Computed values

Task: estimate the rVV10 result for antimonselite (antimony selenide).
Answer: mean atomic volume 29.0 Å³ per atom
In experiments on Sb2Se3 (Pnma), the volume is 27.09 Å³/atom (diffraction).